{"formula": "InZr4Se8", "sg": "R-3m", "xc": "G0W0@r²SCAN", "G0W0 band narrowing at the Fermi level (r2SCAN starting point) [%]": -7, "width of the occupied bands in r²SCAN-based single-shot GW [eV]": 7.19, "G_0W_0(r²SCAN) QP spectral weight Z at the Fermi energy": 0.648}
{"formula": "Mn2Te3O8", "sg": "C2/c", "xc": "DFT (r2SCAN)", "magnetization M [μB/atom]": 0.00}
{"formula": "MgGaAlSe4", "sg": "I-4", "xc": "r²SCAN+rVV10", "magnetization M [μB/atom]": 0.00}
{"formula": "HgBeS2", "sg": "I-42d", "xc": "r²SCAN, static, by perturbation theory", "maximum static SHG coefficient for parallel polarizations [pm/V]": 29.65, "powder-averaged static SHG coefficient [pm/V]": 21.70}
{"formula": "Bi2Se3", "sg": "Pnma", "xc": "AMSET without the carriers' screening of phonons (r²SCAN's bands fitted to HSE06's, with spin-orbit coupling)", "relative contribution of polar optical phonons to electron scattering in the pure crystal at 600 K [%]": 97, "thermoelectric power factor (PF) anisotropy ratio, best/worst axis, with electron doping optimised for the best axis (AMSET, T = 600 K)": 1.9, "AMSET-calculated best-axis power factor (PF) at 600 K, maximized over electron concentration [μW/(cm K²)]": 6.2, "electrical conductivity at an electron concentration of 10¹⁹ cm⁻³ and 600 K (AMSET) [S/cm]": 28, "electron mobility at n = 10¹⁹ cm⁻³ and 600 K (AMSET) [cm²/(V s)]": 17}
{"formula": "BaY2MgO5", "sg": "Pnma", "xc": "hybrid DFT (HSE06)", "computed electronic band gap [eV]": 5.04}
{"formula": "KSnSb", "sg": "P63mc", "xc": "phonons at Γ and the response to a field (r²SCAN)", "total (electronic + ionic) dielectric constant passed to AMSET": 12.2, "effective phonon energy for polar optical scattering [meV]": 16}
{"formula": "CuGa3P2Se2", "sg": "Fmm2", "xc": "r²SCAN+rVV10", "volume [Å³/atom]": 20.8}
{"formula": "CaMgZnAs2", "sg": "P3m1", "xc": "DFT (r2SCAN)", "formation energy [eV/atom]": -0.97}
{"formula": "HfCoSn", "sg": "P-62m", "xc": "DFT (r2SCAN)", "formation energy [eV/atom]": -0.38}
{"formula": "huntite-type NdGa3(BO3)4", "xc": "hybrid DFT (HSE06)", "remark": "4f levels left out", "computed electronic band gap [eV]": 6.61}
{"formula": "Co3Ni", "sg": "P63/mmc", "xc": "DFT (r2SCAN)", "modulus of rigidity (G) [GPa]": 114, "E-modulus [GPa]": 293}
{"formula": "CsCr2Te4", "sg": "P2/m", "xc": "r²SCAN+DMFT at 600 K with a fixed double counting", "remark": "with mostly assumed scattering", "DMFT-calculated S²/ρ in the PM phase at 600 K [μW/(cm K²)]": 1.9, "paramagnetic-state electron thermal conductivity at 600 K from dynamical mean-field theory [W/m·K]": 5.6}
{"formula": "trigonal K2GeF6", "experiment": "volume = 14.13 Å³/atom (diffraction)", "xc": "hybrid DFT (HSE06)", "volume [Å³/atom]": 14.7}
{"formula": "ScIn", "sg": "P4/mmm", "xc": "DFT (r2SCAN)", "maximum on-site magnetic moment [μ_B]": 0.40, "μ0M [T]": 0.00, "unsigned degree of spin polarisation at EF [%]": 0.00, "min(E_non-FM) − EFM [meV per magnetic atom]": -4}
{"formula": "CuIn3As2Se2", "sg": "P-4m2", "xc": "r²SCAN+rVV10", "magnetization M [μB/atom]": 0.00}